Calculated properties

| formula | symmetry | case | expt. | method | V/N [Å3/atom] |
|---|---|---|---|---|---|
| Li2SeO3 | Cc, monoclinic | - | - | MACE-MPA-0 (machine-learned potential) | 12.1 |
| Mg3Ag4In | R-3m | +1% biaxial strain in the (0001) plane | - | vdW-DF2 | 20.9 |
| Co2ZrSi2 | I4/mmm | +1% biaxial strain in the (001) plane | - | SevenNet-l3i5 (machine-learned potential) | 13.7 |
| In2AlGaO6 | Cm, monoclinic | biaxially strained by -3% in the (100) plane | - | SevenNet-0 (machine-learned potential) | 12.2 |
| Ti6ZnSn | P-6m2, hexagonal | biaxially strained by +1% in the (11-20) plane | - | DFT (PBE) | 17.4 |
| AlB5N3As3 | Cm, monoclinic | - | - | GFN1-xTB (tight binding) | 10.4 |
| CdZnSSe | Pmm2, orthorhombic | - | - | CHGNet 0.3.0 (machine-learned potential) | 24.7 |
| PtCuAl4 | P4/mmm, tetragonal | at a pressure of 6 GPa | - | DFT (PBE) | 16.3 |
| tetragonal YOCl | P4/nmm, tetragonal | - | volume 16.75 Å³/atom (diffraction) | DFT (PBEsol) | 16.4 |
| TaW3Si8 | Pmmm, orthorhombic | biaxially strained by +3% in the (001) plane | - | SevenNet-l3i5 (machine-learned potential) | 14.6 |
| LuNaO2 | R-3m, rhombohedral | at a pressure of 1.5 GPa | - | DFT (r2SCAN) | 15.9 |
| ordered Sn0.75Si0.25O2 | C2/m, monoclinic | biaxially strained by -1% in the (001) plane | - | rigid-ion Morse (force field) | 10.9 |